Pb5SSe4 (I4/mmm), (110) surface, 6.1 Å film | GGA-PBEsol | theoretical band gap: 1.17 eV
RhNiAs (P4/nmm), (100) surface, 12.4 Å film | GGA-PBEsol | theoretical band gap: 0.00 eV
gamma-indium monoselenide, freestanding sheet, 1 layer | HSE06@PBE | theoretical band gap: 2.32 eV; vs experimental value: InSe (gamma, layered, R3m): optical gap = 1.9 eV (few layers, 2 layers, photoluminescence)
ordered Hf0.5Zr0.5O2(110) (I41/a), 7.1 Å film | GGA-PBEsol | theoretical band gap: 3.56 eV